Calculated properties

According to r2SCAN+D3(BJ)-ATM, a neutral Rh-on-Ir antisite (site 1 of 2) in MoIr6Rh [P-6m2] (24-atom cell) has an electronic density of states near the Fermi level (within about 0.4 eV) of 0.963 states/eV per atom.
At the MS-B86bl level, a neutral vacancy on the gallium sublattice (site 1 of 3) in Y2Pd3Ga4Al [#115] (30-atom cell) shows an electronic density of states near the Fermi level (within about 0.4 eV) of 0.459 states/eV per atom.
At the PBEsol level, a tantalum-on-tin substitution in Ti3Sn [#221] (1 in 8) shows an electronic density of states near the Fermi level (within about 0.4 eV) of 1.343 states/eV per atom.
At the PBEsol level, a neutral vacancy on the yttrium sublattice (site 2 of 2) in Y3MoC3 [#63] (28-atom cell) shows an electronic density of states near the Fermi level (within about 0.4 eV) of 0.320 states/eV per atom.
At the v2-sregTM level, Sr2Ag4SnGe3 [#21] shows an electronic density of states near the Fermi level (within about 0.4 eV) of 0.423 states/eV per atom.
At the r2SCAN level, Zr2Ir6B [#225] shows an electronic density of states near the Fermi level (within about 0.4 eV) of 0.368 states/eV per atom.
According to rev-vdW-DF2, an antimony-on-selenium substitution (site 1 of 4) in ordered PtSe1.6Te0.4 [#2] (1 in 16) has an electronic density of states near the Fermi level (within about 0.4 eV) of 0.274 states/eV per atom.
At the r2SCAN+SOC level, Li substituting for Ag in WPt6Ag [P4/mmm] (1 in 4) shows an electronic density of states near the Fermi level (within about 0.4 eV) of 0.631 states/eV per atom.
According to r2SCAN+rVV10, a neutral vacancy on the boron sublattice (4-fold site) in YTaCo4B4 [#123] (40-atom cell) has an electronic density of states near the Fermi level (within about 0.4 eV) of 0.546 states/eV per atom.
At the rev-vdW-DF2 level, hafnium(IV) telluride (HfTe2) [#12] shows an electronic density of states near the Fermi level (within about 0.4 eV) of 0.277 states/eV per atom.
At the MS0 level, an aluminum-on-silicon substitution (9-fold site) in ZrTaIr2Si2 [#11] (1 in 8) shows an electronic density of states near the Fermi level (within about 0.4 eV) of 0.483 states/eV per atom.
At the HSE06 level, a neutral Ca vacancy in Ca2Zn3Ga4Al [P-4m2] (40-atom cell) shows an electronic density of states near the Fermi level (within about 0.4 eV) of 0.243 states/eV per atom.
At the HSE12s level, a neutral vacancy on the rhodium sublattice in YTi2Rh2 [#139] (25-atom cell) shows an electronic density of states near the Fermi level (within about 0.4 eV) of 0.850 states/eV per atom.
According to PBEsol, HfTaSe2Te2 [#10] has an electronic density of states near the Fermi level (within about 0.4 eV) of 0.431 states/eV per atom.
According to rev-vdW-DF2, a neutral native lanthanum interstitial in La2Ni4InGa3 [#115] (30-atom cell) has an electronic density of states near the Fermi level (within about 0.4 eV) of 0.618 states/eV per atom.
According to r2SCAN+SOC, P substituting for S (site 2 of 2) in Sc6Se2S3 [C2/m] (1 in 9) has an electronic density of states near the Fermi level (within about 0.4 eV) of 0.500 states/eV per atom.
According to HSE06, Y2FeIrGa4 [Amm2] (remark: not the ground state) has an electronic density of states near the Fermi level (within about 0.4 eV) of 0.367 states/eV per atom, a spin polarization around the Fermi energy of -10.69 % and a largest single-site spin moment (m_max) of 3.090 μ_B.
According to HSE06, Ag3GaAl2 [Pmmn] (remark: doubtful) has an electronic density of states near the Fermi level (within about 0.4 eV) of 0.186 states/eV per atom.
At the HSE06 level, a lead-on-gallium substitution in chromium gallium carbide MAX phase (1 in 8) shows an electronic density of states near the Fermi level (within about 0.4 eV) of 0.234 states/eV per atom, a spin polarization around the Fermi energy of 44.62 %, a total magnetization of the cell of 45.46 μ_B and a largest single-site spin moment (m_max) of 2.863 μ_B.
According to PBEsol, Mg2MnRh3 [#123] has an electronic density of states near the Fermi level (within about 0.4 eV) of 0.746 states/eV per atom and a largest single-site spin moment (m_max) of 3.234 μ_B.
According to r2SCAN, the (001) surface of NbIr [Pmma] (14.5 Å film) has an electronic density of states near the Fermi level (within about 0.4 eV) of 0.876 states/eV per atom.
At the optB88-vdW level, Cs2WClBr5 [#107] shows an electronic density of states near the Fermi level (within about 0.4 eV) of 0.852 states/eV per atom.
At the HSE06 level, hexagonal MnCoGe [P63/mmc] shows an electronic density of states near the Fermi level (within about 0.4 eV) of 0.317 states/eV per atom, a spin polarization around the Fermi energy of -23.57 % and a largest single-site spin moment (m_max) of 3.972 μ_B. In the lab, it shows an ordered moment of 2.4 μB (hexagonal Ni2In-type, for Mn, NMR).
At the r2SCAN level, a phosphorus-on-sulfur substitution in V5S4 [#87] (1 in 12) shows an electronic density of states near the Fermi level (within about 0.4 eV) of 0.588 states/eV per atom.